Computed values

VNbTaN<sub>3</sub> (space group P-6m2), P-6m2 chemical order, 0% hetero-pairs by revPBE → density of electronic states g(E) within roughly 0.4 eV on either side of the Fermi level 0.160 states/eV per atom
altaite (lead telluride), under uniaxial strain of +2.4% in the [001] direction, other dimensions fixed by LDA (remark: doubtful) → ⟨ε<sub>∞</sub>⟩ 31.98, directionally averaged long-wavelength refractive index 5.655 [observed: PbTe (Fm-3m): electronic permittivity 34.3 (8e+18 carriers per cm³, 300 K, p-type, infrared reflectivity); unstrained PbTe (Fm-3m): refractive index 5.48 (at 18520 nm)]
VCsF<sub>4</sub> (space group Pmmn) by PBE+U → lattice constant a 7.919 Å, unit cell dimension b 7.965 Å, unit cell dimension c 6.718 Å [observed: a = 7.767, b = 7.766, c = 6.574 Å (295 K, on the paper's own axes)]
Hf<sub>2</sub>BiKO<sub>6</sub> (space group P4/mmm) by PBEsol (remark: doubtful) → directional harmonic mean hole mass ⟨1/m<sub>h</sub>*⟩⁻¹ 1.712 m0